Simulation summary

Formula	Symmetry	System	measured	Method	Atomic volume [A^3/atom]
NaCaP	P4/nmm	-	-	PBEsol	27.7
barium zinc gallium germanide BaZnGa<sub>2</sub>Ge	No. 119	-	-	PBEsol	21.5
Mg<sub>3</sub>BN<sub>3</sub>	No. 123	+1% equibiaxial strain in (001)	unstrained Mg3BN3 (P63/mmc): volume = 12.46 Å³/atom (diffraction)	r2SCAN	10.8
TiPt<sub>2</sub>Ga intermetallic	No. 194	-	-	PET-MAD-S 1.6 (machine-learned potential)	16.1
PtAu<sub>2</sub>Cu intermetallic	No. 65	-	-	LDA	14.9
AlNb<sub>5</sub> intermetallic	No. 65	under an applied pressure of 7.5 GPa	-	HISS	16.8
scandium tungsten nitride Sc<sub>2</sub>WN<sub>4</sub>	No. 70	-	-	r2SCAN	12.9
TaCu<sub>2</sub>Al<sub>3</sub> intermetallic	No. 123	-	-	PBEsol	14.0
magnesium palladium oxide Mg<sub>2</sub>PdO<sub>4</sub>	No. 65	-	-	r²SCAN+D3(BJ)	10.7
gallium aluminum antimonide GaAl<sub>3</sub>Sb<sub>4</sub>	No. 215	-	-	SCAN+rVV10	29.0
KTlH<sub>2</sub>F<sub>4</sub>	No. 97	-	-	vdW-DF2	15.5
indium oxide In<sub>2</sub>O<sub>3</sub>	No. 148	-	In2O3 (R-3c): volume = 12.61 Å³/atom (diffraction)	r²SCAN-L	13.6
Al<sub>2</sub>BAs<sub>3</sub>	No. 44	-0.5% equibiaxial strain in (100)	-	PBEsol	19.3
La<sub>4</sub>Ru<sub>4</sub>Si<sub>3</sub>Ge	No. 107	under an applied pressure of 1.5 GPa	-	PBEsol	20.5
cubic elpasolite Cs<sub>2</sub>KInCl<sub>6</sub>	-	-	-	r2SCAN	33.0
Bi<sub>2</sub>TeO<sub>6</sub>	No. 68	-	-	MACE-MPA-0+D3(BJ) (machine-learned potential)	14.6